compound	space group	experiment	theory	remark	total magnetic moment per atom [μB/atom]
monoclinic NbTe2	C2/m	-	r²SCAN+rVV10	-	0.0
Na2IrSiO6	P2_1/c, No. 14	-	HSE06	-	0.0
YCu3CrTc3O12	R-3, No. 148	-	r²SCAN+U	-	0.1
SrNiC	Cm	-	r2SCAN	the magnetic order is undecided	0.0
Y3ScSi3	Pnma, No. 62	-	r2SCAN	the magnetic order is undecided	0.2
RaOs2O6	P-31m, No. 162	-	r2SCAN	the magnetic order is undecided	0.0
CaV4CoInSi	P4/mbm	-	r2SCAN	the magnetic order is undecided	0.2
TiRuS3	R3c	-	r²SCAN+rVV10	-	0.0
Cu3RuO4	C2/m	-	r²SCANh	the magnetic order is undecided	0.0
GeIrO3	P-31m	-	r2SCAN	-	0.0
Sc2SnTe5	C2/m, No. 12	-	r²SCAN+rVV10	the magnetic order is undecided	0.0
GeSbAsSe5	P-1, No. 2	-	r²SCAN+rVV10	-	0.0
Y2PaC2	P-3m1	-	r2SCAN	-	0.1
CaThNb2O8	C2	-	r2SCAN	-	0.0
Y2CoSnO6	Pmc2_1, No. 26	-	r²SCAN+U+rVV10	-	0.0
Mg2AsN3	Cmc2_1, No. 36	-	r2SCAN	-	0.0
CuAuVO5	C2/m, No. 12	-	r²SCAN+U	-	0.0
rutile-type manganese(II) fluoride	-	-	r²SCAN+U	-	0.0
BaSr5As3	C2/c, No. 15	-	r2SCAN	-	0.0
MgSc2WTe6	C2/m, No. 12	-	r²SCAN+rVV10	the magnetic order is undecided	0.2
In2WO3	Cmcm, No. 63	-	r2SCAN	-	0.0
CoPb	P4/nmm, No. 129	-	r2SCAN	the magnetic order is undecided	0.9
V3AlBi	R3m	-	r²SCAN+rVV10	the magnetic order is undecided	0.1
OsSb2O6	C2/c, No. 15	-	r2SCAN	-	0.0
HfWO5	P-1	-	HSE06+D3	-	0.0
NbVS3	P6_322, No. 182	-	r²SCAN+rVV10	the magnetic order is undecided	0.0
BaMnSc2S5	Cmcm, No. 63	-	r²SCAN+U+rVV10	-	0.0
Tl2TeO6	Pbcn	-	r²SCAN+rVV10	-	0.0
VIr	Pm-3m, No. 221	-	r2SCAN	-	0.9
Li2RhGeO6	Pnn2, No. 34	-	r2SCAN	-	0.0
NiPt	R-3m, No. 166	Ni0.5Pt0.5 (alloy, Fm-3m): saturation moment per atom = 0.22 μB (average moment per atom)	r2SCAN	-	0.6
rubidium lead trichloride (RbPbCl3)	P6_3/mmc, No. 194	-	r²SCAN+rVV10	-	0.0